crystal & symmetry & case & functional & remark & result & experiment \\
\hline
L12 Ir₃Ti & Pm-3m, #221 & biaxial ε∥ = +2%, (111) plane & PBEsol+DMFT & - & theoretical band gap 0.0 eV & - \\
Sn₂Zn₂Se₃Te & Cm, #8 & - & vdW-DF2 & doubtful & hole effective mass (harmonic mean over directions) 0.571 m_0 & - \\
Bi₂MgSrCs₂ & P-4m2, #115 & - & MACE-MPA-0 (machine-learned potential) & - & average volume per atom 44 Å3/atom & - \\
HfZr3O & Pm-3m & - & HSE06 hybrid DFT & - & electronic DOS in a window of about ±0.2 eV centered on the Fermi energy 0.515 states/eV per atom & - \\
Nb₃CN₂ & Cm, #8 & - & BLYP & - & average volume per atom 12 Å3/atom & - \\
CsAlSi & P-6m2 & - & HSE06 hybrid DFT & - & theoretical band gap 0.5 eV & - \\
Al₂MgS₄ & P-42m, #111 & - & GGA-PBEsol & - & average volume per atom 21 Å3/atom & Al2MgS4 (Pnma): volume 19.10 Å³/atom (diffraction) \\
Zn₂SeTe & I-42d, #122 & - & GGA-PBEsol & - & isotropic aggregate VP 4.060 km/s; polycrystalline transverse sound velocity 2.163 km/s; elastic-constant Debye temperature TD 245.9 K & - \\
CsNaMg2Sb2 & P-3m1 & - & r2SCAN meta-GGA & - & formation energy -0.7 eV/atom & - \\
ScYS₂ & Cm, #8 & - & SCAN & - & theoretical band gap 0.0 eV & - \\
CdSr₂Ba & I4/mmm, #139 & - & r2SCAN meta-GGA & without LO-TO splitting & highest-frequency Γ mode without LO–TO splitting 102 cm^-1 & - \\
RuNbTa & Fmmm, #69 & - & DFT-LDA & - & electronic DOS in a window of about ±0.2 eV centered on the Fermi energy 1.028 states/eV per atom & - \\
PdBaH₆ & R-3m, #166 & - & GGA-PBEsol & - & elastic-constant Debye temperature TD 301.1 K & - \\
CuWTi₂ & P4/mmm, #123 & - & DFT-LDA & without LO-TO splitting & highest-frequency Γ mode without LO–TO splitting 310 cm^-1 & - \\
MgZnSn2As4 & I-4 & +1% biaxial strain in the (100) plane & PET-OMat-S (machine-learned potential) & - & total energy per atom referenced to zero strain 1.139 meV atom⁻¹; average of the two in-plane principal stresses (tension taken as positive) 0.643 GPa & - \\
MgBaN₁₂ & F222, #22 & - & DFT-LDA & - & average volume per atom 13 Å3/atom & - \\
Au2Cu2SnSb & R3m & - & DFT-LDA & - & average volume per atom 19 Å3/atom & - \\
ZnAg₂La & R-3m, #166 & - & r2SCAN meta-GGA & - & average volume per atom 23 Å3/atom & - \\
diamond (C) & - & - & GGA-PBEsol & - & bulk modulus B 451 GPa & bulk modulus 443 GPa (diamond, 298 K) \\
GaBP₂ & P-4m2, #115 & at 2 GPa & HSE06 hybrid DFT & - & theoretical band gap 1.1 eV & - \\
AgCuRu₂ & Pmmm, #47 & - & GGA-PBEsol & - & average volume per atom 14 Å3/atom & - \\
Ga₄C₂SSe & I-4, #82 & using the Al₄C₂SSe cell parameters & HSE06 hybrid DFT & - & theoretical lowest direct band-gap energy E_dir 2.195 eV & - \\
AlMn₂B₂ MAB phase & Cmmm, #65 & biaxial ε∥ = +3%, (001) plane & r2SCAN+rVV10 & - & electronic DOS in a window of about ±0.2 eV centered on the Fermi energy 0.435 states/eV per atom; spin polarization ratio near the Fermi energy 14.58 %; maximum site-projected spin moment 0.845 Bohr magnetons & unstrained AlMn2B2 (Cmmm): ordered moment 0.71 μB (for Mn, 1.6 K, neutron powder diffraction) \\
AlB2N2P & I-4m2 & +3% uniaxial strain along [110] & r2SCAN meta-GGA & - & theoretical band gap 1.4 eV & - \\